| formula | symmetry | case | method | remark | result | experimental value |
|---|---|---|---|---|---|---|
| SnAg5Se6 | No. 12 | neutral selenium on the silver site (site 3 of 3), 36-atom cell | PBEsol | - | mean density of states in a window of roughly ±0.4 eV centred on EF 0.408 states/eV per atom | - |
| FeCo2Si | No. 123 | - | PBEsol | - | lattice parameter a 3.884 Å; c 2.839 Å | - |
| arsenopyrite-type IrN2(001) surface | - | 6.9 Å film | LDA | doubtful | work function 4.72 eV | - |
| Cd5Se3Te2(010) surface | No. 160 | 4.4 Å film | SOGGA | doubtful: it includes the strain energy of another functional's geometry | surface energy 0.25 J m⁻² | - |
| InPt2Y2(100) surface | No. 127 | 15.4 Å film | r²SCAN | doubtful | mean density of states in a window of roughly ±0.2 eV centred on EF 0.552 states/eV per atom | - |
| WZnO4(010) surface | No. 14 | 9.3 Å film | GAM | doubtful: the cells may differ in a second way, such as a distortion that only some of them made, so their differences needn't come from the stated change | computed band gap 3.12 eV | - |
| SnGaIr2Ba(100) surface | No. 129 | 4.4 Å film | WC | - | work function 2.95 eV | - |
| NiFe4 | - | (10-11) slab, about 8 Å thick ({733} on the underlying cubic axes), with Mn for the outermost Fe | PBEsol | - | magnetization M 2.23 μ_B/atom | - |
| Ni8YLa3 | No. 8 | - | r²SCAN | - | lattice parameter a 8.895 Å; cell length b 5.136 Å; c 8.901 Å | - |
| Hf5S8Se2 | No. 12 | freestanding sheet, 2 layers | rVV10 | - | computed band gap 0.99 eV | bulk HfS1.6Se0.4 (alloy, P-3m1): band gap 1.73 eV (300 K, optical absorption edge) |
| Ge3C2 | No. 119 | germanium-site indium (site 1 of 4), 3.33% In | SOGGA | - | mean density of states in a window of roughly ±0.4 eV centred on EF 0.097 states/eV per atom | - |
| Ni2Ir(001) surface | No. 139 | 15.4 Å film | OFR2 | - | mean density of states in a window of roughly ±0.2 eV centred on EF 1.719 states/eV per atom | - |
| AgAuHf | - | (110) slab, about 8 Å thick, with Cu for the outermost Ag | PBEsol | - | mean density of states in a window of roughly ±0.2 eV centred on EF 0.598 states/eV per atom | - |
| S | No. 154 | substitutional silver impurity, 1 in 54 | M08-SO | - | computed electronic gap between occupied and empty levels 3.358 eV; total spin moment per cell 1 μB; maximum local spin moment 0.209 μB | - |
| CuSc2Y(110) surface | No. 63 | 8.5 Å film | mBEEF | - | computed band gap 0.00 eV | - |
| Cu2AuPd2(001) surface | No. 12 | 8.6 Å film | r²SCAN | - | mean distance to the closest neighbouring atom 2.559 Å; slab thickness d between the centres of the outermost atoms 7.457 Å; minimum distance between any two atoms 2.544 Å | - |